Computed values

[DFT (LDA)] TiNbCoSi2 [I-4m2, #119], under 7.5 GPa pressure: density of states within about 0.2 eV of the Fermi level = 1.078 states/eV per atom, spin polarisation near the Fermi level = 8.10 %, largest spin moment on one atom = 0.794 μB
[DFT-PBEsol] Lu2CoNi3 [R-3m]: elastic constant C13 = 100.9 GPa, elastic constant C33 = 252.1 GPa, elastic constant C44 = 55.35 GPa, largest spin moment on one atom = 0.345 μB, Poisson's ratio (Hill average) = 0.321, longitudinal speed of sound in a polycrystal = 4.459 km/s
[DFT-r2SCAN] GaB4As3PSb [P1, #1], -2.4% [100] uniaxial strain, lateral dimensions fixed: static dielectric constant = 10.8
[DFT (LDA)] AuAg2Sn [P4/mmm, #123]: formation energy = -0.06 eV/atom
[HISS] Zr3S4Se2 [P3m1]: calculated smallest direct gap = 2.263 eV
[DFT-r2SCAN] BaMoN2 [P4/nmm, #129]: density = 6.598 g/cm³, mean distance to the nearest neighbour = 2.151 Å, lattice constant a = 4.025 Å, lattice constant c = 8.119 Å, mean distance from the Mo site to its 5 nearest neighbours = 2.069 Å
[PET-OMat-S (machine-learned potential)] Ga7P3As2Sb2 [R3m], +2.4% shear strain between [11-20] and [0001]: energy relative to the unstrained cell = 1.425 meV/atom, shear stress = 0.780 GPa
[DFT-PBEsol] reidite-type hafnium(IV) silicate, -1.2% biaxial strain parallel to (110): volume = 9.5 Å³/atom; vs measured: unstrained HfSiO4 (I41/amd): volume = 10.73 Å³/atom (diffraction)
[DFT-PBEsol] Rb2HfBr4I2 [C2/m, #12], uniaxial strain ε = -1.2% along [010]: calculated band gap = 2.74 eV
[r2SCAN+D3(BJ)-ATM] CuCdAlTe3 [Cm]: calculated smallest direct gap = 1.009 eV
[RPA@PBEsol] VCu3 [Fm-3m, #225] (remark: doubtful: it includes the strain energy of another functional's geometry): formation energy = 0.12 eV/atom
[PET-OMat-S (machine-learned potential)] Pb2CdS3 [P-3m1, #164]: volume = 24.9 Å³/atom